First-principles data

1. epsilon-dititanium nitride: LAK (remark: doubtful: it includes the strain energy of another functional's geometry) formation energy -1.33 eV/atom [observed: formation enthalpy -397.4 kJ/mol (handbook value quoted as experimental)]
2. ZrTi$_7$N$_8$ (C2/m): rSCAN (remark: doubtful: it includes the strain energy of another functional's geometry) formation energy -1.97 eV/atom
3. tetragonal Sr₂HfNbO₆ (P4/mmm, No. 123): SevenNet-0 (machine-learned potential) formation energy -3.07 eV/atom
4. In$_3$Na$_5$O$_4$ (Pm): SevenNet-l3i5 (machine-learned potential) formation energy -1.03 eV/atom
5. SrPbHf$_2$O$_6$ (Pmm2): MACE-MPA-0 (machine-learned potential) formation energy -3.12 eV/atom
6. Zn$_5$S$_2$Se$_2$Te (R3m): PET-OMat-S+D3(BJ) (machine-learned potential) formation energy -0.65 eV/atom
7. MoWO4 (Pc): GGA-PBEsol (remark: doubtful: it includes the strain energy of another functional's geometry) formation energy -1.74 eV/atom
8. In$_3$GaAs$_4$ (Cm): AM05 (remark: doubtful: it includes the strain energy of another functional's geometry) formation energy -0.21 eV/atom
9. HfZr$_2$TiO$_8$ (Pmm2): rSCAN (remark: doubtful: it includes the strain energy of another functional's geometry) formation energy -3.61 eV/atom
10. InGaPSb (Pmm2): rSCAN (remark: doubtful: it includes the strain energy of another functional's geometry) formation energy -0.25 eV/atom
11. monoclinic LaScCu₂O₄ (C2/m, No. 12): GGA-PBE formation energy -2.31 eV/atom
12. BaHfS$_3$ (barium hafnium sulfide) (P6$_3$/mmc): GGA-PBE formation energy -1.82 eV/atom
13. Au$_2$PbPBi (Amm2): r²SCAN (remark: doubtful: it includes the strain energy of another functional's geometry) formation energy 0.13 eV/atom
14. NiSiC (F-43m): PET-OMat-S (machine-learned potential) formation energy 0.85 eV/atom
15. CdMg2O3 (Cm): GGA-PBE formation energy -2.08 eV/atom
16. InAlAsSb (P3m1): GGA-PBEsol formation energy -0.17 eV/atom
17. PtAs$_2$ (platinum diarsenide) (P-3m1), initial space group C2/m: PBE+D3(BJ) formation energy -0.20 eV/atom [observed: PtAs2 (Pa-3): formation enthalpy -175.7 kJ/mol, or -0.6071 eV/atom (powder, 298 K, torsion effusion decomposition pressures)]
18. SnSiO$_4$ (I4$_1$md): BLYP (remark: doubtful: it includes the strain energy of another functional's geometry) formation energy -1.86 eV/atom
19. Zr$_2$P$_3$I$_3$ (Pm): r2SCAN+D3(BJ) formation energy -0.72 eV/atom
20. SnGeSe$_2$ (R-3m): GGA-PBE formation energy -0.31 eV/atom
21. SiSe$_2$ (silicon(IV) selenide) (C2): r²SCAN formation energy -0.34 eV/atom [observed: SiSe2 (phase not stated): formation enthalpy -177.6 kJ/mol, or -0.6136 eV/atom (single crystal, 298.15 K, fluorine combustion calorimetry)]
22. RuRhCo2 (P4/mmm): r²SCAN (remark: doubtful: it includes the strain energy of another functional's geometry) formation energy 0.19 eV/atom
23. GaAlNAs (R3m): LDA formation energy -0.39 eV/atom
24. L21 Co$_2$MnSi: GGA-PBE formation energy -0.44 eV/atom [observed: formation enthalpy -169 kJ/mol, or -0.439 eV per atom (at 298 K, by direct synthesis calorimetry)]